Calculated properties

Within PET-OMat-S (machine-learned potential), Ca2CuGa in No. 225 (remark: without LO-TO splitting) is found to have a highest Γ-point phonon frequency of 188 1/cm.
Within DFT-r2SCAN, Cs2CoS2F in No. 164 (under uniaxial strain of +0.75% in the [0001] direction) is found to have a cell parameter a of 3.668 angstrom, a lattice parameter c of 11.43 angstrom, a density of 5.084 g/cm³, a mean nearest-neighbour (NN) spacing of 2.641 angstrom, a shortest center-to-vertex distance in the F coordination polyhedron of 2.906 angstrom and a d_max from F to its first coordination shell of 2.906 angstrom.
Within GFN1-xTB (tight binding), B4PAs2Sb in No. 25 is found to have a Voigt–Reuss–Hill shear modulus of 116.9 GPa, an isotropic Young's modulus in the Voigt–Reuss–Hill (VRH) scheme of 278.2 GPa, a Poisson's ratio (Voigt–Reuss–Hill average) of 0.190, a Vickers hardness (empirical model) of 17.65 GPa, a polycrystalline longitudinal sound velocity of 7.582 km s⁻¹ and a polycrystalline shear wave velocity of 4.690 km s⁻¹.
Ag2Te in No. 194 was studied in PET-OMat-S (machine-learned potential), where its min. optical phonon freq. at Γ (imag. as negative) equals 26.74 1/cm.
Within DD-r2SCANH, Sc2InGaO6 in No. 164 is found to have a calculated E_g (direct) of 4.730 eV.
orthorhombic LaTaO4 (under uniaxial strain of +2% in the [010] direction) was studied in CAM-B3LYP, where its calculated E_g (direct) equals 8.242 eV.
Within DFT-r2SCAN, ZrMo2O8 in No. 15 (under uniaxial strain of -2.4% in the [010] direction) is found to have a min. optical phonon freq. at Γ (imag. as negative) of 62.88 1/cm, a direction-averaged optical dielectric constant of 4.629 and a long-wavelength refractive index n_∞ averaged over polarisation directions of 2.152.
ordered Mg0.5Zn0.5O in No. 12 was studied in HSEsol, where its calculated E_g (direct) equals 4.168 eV. In the lab, Mg0.5Zn0.5O (alloy, P63mc) shows a band gap of 4.5 eV (film).
Within DFT-r2SCAN, MgAu2Al in No. 8 is found to have a DOS near E_F (about ±0.2 eV) of 0.216 states/eV per atom, an average Fermi velocity of 11.07 10⁵ m/s, an intraband plasma frequency ω_p (isotropic average) of 6.781 eV and a direction-averaged resistivity scaling figure of merit (ρ_0λ) of 13.03 10⁻¹⁶ Ω m².
HgZn3Se2Te2 in No. 8 was studied in Stillinger-Weber (force field) (remark: without LO-TO splitting), where its highest Γ-point phonon frequency equals 303 1/cm.
NbW2RuC4 in No. 35 was studied in PET-OMat-S (machine-learned potential), where its bulk modulus B equals 332 GPa.
Cu3Au-type Pd3Sn was studied in MACE-MPA-0 (machine-learned potential) (remark: without LO-TO splitting), where its highest Γ-point phonon frequency equals 189 1/cm.
GeO2 in No. 119 was studied in DFT-PBEsol, where its highest zone-center phonon frequency of the computed cell equals 912.9 1/cm.
Within r2SCAN+D3(BJ)-ATM, VCl2 in No. 12 ([010]–[001] shear strain: +3%) is found to have a net magnetic moment μ of 0.00 μB/atom.
Within vdW-DF-cx, Ta2WCu in No. 225 (remark: without LO-TO splitting) is found to have a highest Γ-point phonon frequency of 193 1/cm.
Within DFT-HSE06, PbO2 in Pnnm (at 3 GPa) is found to have a calculated E_g of 0.42 eV. In experiments on PbO2 (β, P42/mnm) at ambient pressure, the optical gap is 1.7 eV.
Within MN12-SX, CaBe2PAs in No. 107 (in the SrBe2PAs lattice) is found to have a calculated E_g of 1.35 eV.
BaAu2SiTe3Se in No. 1 (under uniaxial strain of +0.8% in the [100] direction) was studied in DFT-r2SCAN (remark: without LO-TO splitting), where its highest Γ-point phonon frequency equals 383 1/cm.
Within PBEsol on HSE06 bands + SOC, Al3PSb2 in No. 119 is found to have a direction-averaged μ_e at room temperature of 1250 cm² V⁻¹ s⁻¹, a basal-plane electron mobility at room temperature of 1349 cm² V⁻¹ s⁻¹, an electron mobility along the c axis at room temperature of 1051 cm² V⁻¹ s⁻¹, a mean electron mobility in the plane of strain at room temperature of 1349 cm² V⁻¹ s⁻¹, an electron mobility μ_e normal to the strain plane at room temperature of 1051 cm² V⁻¹ s⁻¹ and a hole mobility μ_h at room temperature (averaged over directions) of 859.5 cm² V⁻¹ s⁻¹.
Within DFT-HSE06, AgPSe in Pnma (remark: doubtful: it includes the strain energy of another functional's geometry) is found to have a ΔH_f of -0.10 eV per atom.
Within DFT-PBEsol, Sr2IrCd in No. 8 (biaxial ε_∥ = +2.25%, (001) plane) is found to have a min. optical phonon freq. at Γ (imag. as negative) of 78.41 1/cm.
MgCuZn2 in No. 123 was studied in PET-OMAD-S (machine-learned potential), where its Voigt–Reuss–Hill shear modulus equals 31.10 GPa, its isotropic Young's modulus in the Voigt–Reuss–Hill (VRH) scheme equals 82.46 GPa, its elastic modulus C11 equals 97.56 GPa, its elastic modulus C12 equals 82.94 GPa, its elastic modulus C13 equals 70.28 GPa and its elastic modulus C33 equals 81.24 GPa.
Within CHGNet 0.3.0 (machine-learned potential), Ga4BAs5 in No. 119 (under uniaxial strain of +1% in the [100] direction) is found to have a min. optical phonon freq. at Γ (imag. as negative) of -188.2 1/cm.
Within HSE06+BSE, wurtzite BeO is found to have an E_B of the lowest-lying direct exciton of 0.778 eV, a lowest bright exciton energy of 8.796 eV and an index of refraction n at a wavelength of 589 nm accounting for electron-hole attraction of 1.715. As measured, it has an exciton binding energy of 175 meV (wurtzite) and a refractive index of 1.725 (bromellite).
Within PET-OMAD-S (machine-learned potential), K2MgSiS4 in No. 121 is found to have a min. optical phonon freq. at Γ (imag. as negative) of 88.98 1/cm.
Within DFT-PBEsol, MnFeNi10 in No. 12 is found to have a polycrystalline longitudinal sound velocity of 6.361 km s⁻¹, a polycrystalline shear wave velocity of 3.477 km s⁻¹ and a Debye temperature from elastic constants of 525.6 K.
Ca3Cu2Zn2P4 in No. 164 (under uniaxial strain of -4.5% in the [0001] direction) was studied in DFT-r2SCAN, where its strain averaged over the two transverse directions equals 0.797 %.
ZrTiMo2N2 in No. 6 was studied in PET-OMat-S (machine-learned potential), where its min. optical phonon freq. at Γ (imag. as negative) equals 129.9 1/cm.
Within TPSS, CaIrO3-type MgGeO3 (biaxial ε_∥ = +1%, (100) plane) is found to have a ΔE vs. the undeformed cell of 2.229 meV atom⁻¹ and a ⟨σ_∥⟩ (tension positive) of 4.201 GPa.
L10 MnPd in P4/mmm (-2.25% uniaxial strain along [110], other dimensions held) was studied in TM, where its net magnetic moment μ equals 0.00 μB/atom.
Within DFT-r2SCAN, CsScGeBr6 in No. 149 ([11-20]–[0001] shear strain: +1.5%) is found to have a min. optical phonon freq. at Γ (imag. as negative) of 21.35 1/cm, a direction-averaged optical dielectric constant of 3.357 and a long-wavelength refractive index n_∞ averaged over polarisation directions of 1.832.
Rb2AuI in Cmcm was studied in DFT-HSE06, where its volume per atom equals 45.3 Å³/atom.